At the DFT (PBE) level, Na2FeS2 (Ibam) shows a volumetric mass density of 2.66 g/cm3, an E$_{hull}$ (compound itself excluded from the hull) of 25 meV/atom and a cohesion energy of 3.47 eV atom⁻¹. At the r2SCAN meta-GGA level, MnZnGa (I4mm, tetragonal) shows a maximum local moment m$_{max}$ of 3.54 μ_B, a saturation magnetic polarisation J$_s$ of 0.00 T, an absolute spin polarisation at the Fermi level of 0.0 % and a min(E$_{non}$-FM) − E$_{FM}$ of -16 meV per magnetic atom. When B2O3 (amorphous) is measured, the formation enthalpy is -297.6 kcal/mol (298 K, glass). At the HSE06 hybrid DFT level, B2O3 (P-4n2) shows a formation energy per atom of -2.4 eV atom⁻¹. According to r2SCAN meta-GGA, CaGaAl (P$\bar{6}$m2, hexagonal) has a formation energy per atom of -0.4 eV atom⁻¹. Experiment gives BeSiN2 (Pna21) a density of 3.24 g/cm³ (298 K, X-ray). At the r2SCAN meta-GGA level, orthorhombic beryllium silicon nitride shows a volumetric mass density of 3.24 g/cm3, an E$_{hull}$ (compound itself excluded from the hull) of -143 meV/atom and a cohesion energy of 5.91 eV atom⁻¹. At the r2SCAN meta-GGA level, Yb2FeP2 (Ibam) shows a magnetic moment of 0.0 μ_B/atom. According to DFT (PBE), BaSiN$_2$ (Cmce, orthorhombic) has a volumetric mass density of 5.18 g/cm3, an E$_{hull}$ (compound itself excluded from the hull) of -117 meV/atom and a cohesion energy of 5.38 eV atom⁻¹. At the DFT (PBE) level, LiEu$_4$B$_3$N$_6$ (Im$\bar{3}$m, cubic) shows a maximum local moment m$_{max}$ of 6.64 μ_B, a saturation magnetic polarisation J$_s$ of 1.66 T, an absolute spin polarisation at the Fermi level of 98 % and a min(E$_{non}$-FM) − E$_{FM}$ of 28 meV per magnetic atom. In experiments on CsBiF6 (R-3), the volume is 18.78 Å³/atom (diffraction). According to DFT (PBE), cesium hexafluorobismuthate (R$\bar{3}$, rhombohedral) has a mean atomic volume of 21 Å³ per atom. According to r2SCAN meta-GGA, lithium tetrafluoroborate (Cmcm, orthorhombic) has an electronic part of the relative permittivity at the r²SCAN level of 1.82. At the r2SCAN meta-GGA level, BaP2N4 (I-4m2) shows a formation energy per atom of -0.9 eV atom⁻¹. At the r2SCAN+U level, tavorite-type lithium nickel fluorosulfate shows a magnetic moment of 0.0 μ_B/atom. At the r2SCAN+rVV10 level, NaCuSc$_2$S$_4$ (Cmcm, orthorhombic) shows a mean atomic volume of 19 Å³ per atom. At the HSE06 hybrid DFT level, NaPuBi$_2$ (P4/mmm, tetragonal) shows a mean atomic volume of 29 Å³ per atom. At the r2SCAN meta-GGA level, Li$_6$SiCl$_2$ (Immm, orthorhombic) shows a mean atomic volume of 19 Å³ per atom. Experimentally, FeVO3 (phase not stated) has a saturation moment per atom of 0.03 μB (4.2 K, at 11 kG, weak net moment, vibrating coil magnetometer). At the r2SCAN+U level, FeVO3 (R-3) shows a maximum local moment m$_{max}$ of 3.87 μ_B, a saturation magnetic polarisation J$_s$ of 0.69 T and a min(E$_{non}$-FM) − E$_{FM}$ of -181.7 meV per magnetic atom. At the r2SCAN+DMFT on the frontier bands at 600 K, paramagnetic level, RbTc2O3F3 (Fdd2) (bands: r2scan, kelvin: 600) shows a calculated electronic gap of the paramagnetic phase from dynamical mean-field theory applied to the frontier bands of 2.3 eV and a long-lived local moment along one axis from paramagnetic DMFT on the frontier bands of 2.9 μ_B. According to DFT (PBE), Mg2VNi3Sb3 (Imm2) has a volumetric mass density of 6.59 g/cm3, an E$_{hull}$ (compound itself excluded from the hull) of -22 meV/atom and a cohesion energy of 3.79 eV atom⁻¹. At the r2SCAN+rVV10 level, Cs$_3$ZnICl$_4$ (I4/mcm, tetragonal) shows a volumetric mass density of 3.69 g/cm3, an E$_{hull}$ (compound itself excluded from the hull) of 30 meV/atom and a cohesion energy of 3.15 eV atom⁻¹. According to r2SCAN meta-GGA, Mn3FeSnAs (Pmm2) has a mean atomic volume of 16 Å³ per atom. At the r2SCAN+U, with Eu³⁺ and U = 5 eV level, KEuAlNbO6 (P1) (U: 5, valence: 3) shows a top of the occupied 4f states (r2SCAN+U) of -4.9 eV and a lowest empty 4f level in r2SCAN+U of 0.8 eV. At the r2SCAN+rVV10 level, SiCCl$_4$F$_4$ (P$\bar{4}$3m, cubic) shows a formation energy per atom of -1.8 eV atom⁻¹. At the r2SCAN meta-GGA level, NaCuS (Cmcm, orthorhombic) shows a volumetric mass density of 3.38 g/cm3 and a cohesion energy of 3.39 eV atom⁻¹. At the r2SCAN+D4 level, Au3IrI6 (R-3) shows a volumetric mass density of 7.94 g/cm3 and an E$_{hull}$ (compound itself excluded from the hull) of 25 meV/atom. At the r2SCAN+U level, BaCrO$_3$ (P4/mbm, tetragonal) shows a maximum local moment m$_{max}$ of 1.69 μ_B, a saturation magnetic polarisation J$_s$ of 0.00 T and a min(E$_{non}$-FM) − E$_{FM}$ of -53 meV per magnetic atom. According to r2SCAN meta-GGA, Cs$_2$AgF$_5$ (C2/m, monoclinic) has a volumetric mass density of 4.78 g/cm3 and a cohesion energy of 3.20 eV atom⁻¹. At the DFT (PBE) level, Ba$_2$CuAlS$_4$ (Fddd, orthorhombic) shows a volumetric mass density of 4.11 g/cm3, an E$_{hull}$ (compound itself excluded from the hull) of 42 meV/atom and a cohesion energy of 4.33 eV atom⁻¹. At the r2SCAN meta-GGA level, TaBS$_4$ (I4$_1$/amd, tetragonal) shows a mean atomic volume of 17 Å³ per atom. According to r2SCAN+rVV10, Cr(IO$_3$)$_3$ (P6$_3$, hexagonal) has a formation energy per atom of -0.8 eV atom⁻¹. According to PBE0, LiTl$_2$InF$_6$ (Fm$\bar{3}$m, cubic) has a magnetic moment of 0.0 μ_B/atom. At the r2SCAN meta-GGA level, YbAl$_2$Si$_2$ (P$\bar{3}$m1, trigonal) shows a rigidity modulus of 47 GPa and a Young's modulus of 116 GPa. At the an optimally tuned hybrid (PBE-based, with a spin-orbit correction) level, chalcopyrite CuBSe$_2$ shows a calculated band gap indirectness (E$_{dir}$ − E$_g$) from the optimally tuned hybrid of 0.00 eV.